DFT results

According to PBE, As3 Ga5 In1 P3 (P31m, no. 157) has a cell parameter a of 6.955 angstrom, a unit-cell edge length c of 6.620 angstrom, a volumetric mass density of 4.678 g/cm^3, an average nearest-neighbor distance of 2.437 angstrom and a smallest interatomic separation of 2.403 angstrom.

At the r2SCAN level, In substituting for Cd (site 2 of 4) in Cd4SeTe3 (Pm) (1 in 16) shows a cell parameter a of 7.466 angstrom, a b-axis lattice constant of 4.599 angstrom, a unit-cell edge length c of 7.912 angstrom, a mean dopant–neighbour distance over the 4 closest atoms of 2.868 angstrom and a ΔV/V (per-atom volumes) of 1.099 %.

When C1 Mg1 N2 (R-3m) is measured, a = 3.273, c = 14.128 Å (powder X-ray diffraction). At the r2SCAN level, C1 Mg1 N2 (R-3m, no. 166) shows a cell parameter a of 3.256 angstrom and a unit-cell edge length c of 14.13 angstrom.

At the PBE level, CrMoCN (P3m1) (remark: doubtful) shows a cell parameter a of 2.812 angstrom and a unit-cell edge length c of 5.439 angstrom.

At the PBEsol level, Au2 Na2 Se1 Te1 (P4mm, no. 99) shows a cell parameter a of 4.338 angstrom, a unit-cell edge length c of 7.257 angstrom, a volumetric mass density of 7.860 g/cm^3, an average nearest-neighbor distance of 2.897 angstrom and an average distance from Au to its 12 nearest neighbors of 3.031 angstrom.

According to LDA, Fe substituting for Ni (site 2 of 2) in CoNi3Si8 (Pmmm) (1 in 6) has a cell parameter a of 3.748 angstrom, a b-axis lattice constant of 5.319 angstrom, a unit-cell edge length c of 7.534 angstrom, a mean dopant–neighbour distance over the 8 closest atoms of 2.282 angstrom and a ΔV/V (per-atom volumes) of -0.601 %.

According to r2SCAN, ordered Ta0.5Nb0.5C (C2/m, no. 12) has a cell parameter a of 10.49 angstrom, a b-axis lattice constant of 3.163 angstrom, a unit-cell edge length c of 5.485 angstrom, a volumetric mass density of 11.04 g/cm^3, an average nearest-neighbor distance of 2.229 angstrom and a conventional unit cell angle β of 100.0 deg.

According to PBEsol, Ga2 N1 P1 (R3m, no. 160) has a cell parameter a of 3.510 angstrom, a unit-cell edge length c of 17.48 angstrom, a volumetric mass density of 4.926 g/cm^3, an average nearest-neighbor distance of 2.064 angstrom and a smallest interatomic separation of 1.952 angstrom.

At the PBE level, S_O in hexagonal LiO (1 in 16) shows a cell parameter a of 3.234 angstrom, a unit-cell edge length c of 7.834 angstrom, a mean separation between the doped site and its nearest neighbour (NN) of 1.738 angstrom and a ΔV/V (per-atom volumes) of 6.921 %.

At the r2SCAN level, Cl_C in rock-salt NbC (12.5% Cl) shows a cell parameter a of 4.574 angstrom, a mean dopant–neighbour distance over the 6 closest atoms of 2.493 angstrom and a ΔV/V (per-atom volumes) of 6.364 %.

According to PBE, As_O in beta-TaNO (1 in 8) has a cell parameter a of 5.072 angstrom, a b-axis lattice constant of 5.190 angstrom, a unit-cell edge length c of 5.250 angstrom, a mean dopant–neighbour distance over the 3 closest atoms of 2.353 angstrom and a ΔV/V (per-atom volumes) of 3.882 %.

According to PBEsol, Ce1 La1 O3 (P3m1, no. 156) has a cell parameter a of 3.851 angstrom and a unit-cell edge length c of 6.005 angstrom.